| Crystal | Space group | Theory | Cell volume per atom [Å³ per atom] | experiment |
|---|---|---|---|---|
| monoclinic copper germanium sulfide | - | PET-OMat-S (machine-learned potential) | 18.8 | - |
| Pb2SnGeCl8 | P2/m | optB88-vdW | 27.6 | - |
| KInTe2 | I4/mcm | PET-MAD-S 1.6 (machine-learned potential) | 35.0 | volume = 33.78 Å³/atom (296 K, diffraction) |
| α-NaAlO2 | R-3m | GGA-PBEsol | 9.5 | - |
| B12P6As3Bi2Sb | Pm | r²SCAN | 13.9 | - |
| CdAl2S2O2 | Imma | MACE-MPA-0 (machine-learned potential) | 14.5 | - |
| GeBi2Te4 | R-3m | optB86b-vdW | 32.4 | volume = 29.61 Å³/atom (diffraction) |
| cubic cesium lead trifluoride | - | SevenNet-0 (machine-learned potential) | 23.5 | volume = 22.12 Å³/atom (diffraction) |
| Na2In3Pb3 | Pmmm | PET-OMat-S (machine-learned potential) | 28.3 | - |
| AlB2-type scandium diboride | P6/mmm | r²SCAN | 10.1 | volume = 10.08 Å³/atom (diffraction) |
| gray As | R-3m | GGA-PBE | 22.7 | volume = 21.30 Å³/atom (4 K, diffraction) |
| ordered Ta0.5Nb0.5P | Pc | GGA-PBE | 15.9 | - |
| KLi3Nb4O12 | R3 | LDA | 11.0 | - |
| ordered GaP0.5As0.5 | Pmn21 | GGA-PBE | 22.2 | - |
| Sr2CeSnO6 | P4/mmm | r²SCAN | 15.2 | - |
| galena (lead sulphide) | - | PET-OMAD-S (machine-learned potential) | 25.7 | volume = 26.15 Å³/atom (diffraction) |
| ordered Zn0.5Cd0.5Te | P-4m2 | PET-OMAD-S (machine-learned potential) | 31.0 | - |
| Sc4AlGaN6 | C2/m | r²SCAN+D3(BJ) | 10.5 | - |
| BaPd2NSb | P4mm | PET-OMat-S (machine-learned potential) | 21.6 | - |
| Cd4Hg2Se5S | P3m1 | GGA-PBE | 29.5 | - |
| Y2AlIn5 | I4/mmm | PET-MAD-S 1.6 (machine-learned potential) | 23.6 | - |
| Ru3Co | Imm2 | GGA-PBEsol | 12.6 | - |
| Zn4SeO3 | P-43m | GGA-PBEsol | 14.0 | - |
| CaSn3SeS3 | P4/mmm | GGA-PBEsol | 24.1 | - |
| TaWC2 | P4/mmm | PET-OMAD-S (machine-learned potential) | 10.6 | - |
| 15R-zinc(II) sulfide | - | GGA-PBEsol | 19.2 | volume = 19.85 Å³/atom (15-layer polytype, diffraction) |
| L10 CoPt | - | EAM (force field) | 12.9 | volume = 13.34 Å³/atom (diffraction) |
| Mg2SnSiN4 | I-4 | PET-OMat-S (machine-learned potential) | 12.5 | - |
| LaTiSi2 | Pmn21 | PET-MAD-S 1.6 (machine-learned potential) | 19.5 | - |
| InP (indium(III) phosphide) | - | CHGNet 0.3.0 (machine-learned potential) | 26.4 | volume = 25.41 Å³/atom (diffraction) |
| Pt2CuAl6 | I4/mmm | SevenNet-0 (machine-learned potential) | 17.0 | - |
| Li3TlSe3 | Pm-3m | GGA-PBEsol | 23.9 | - |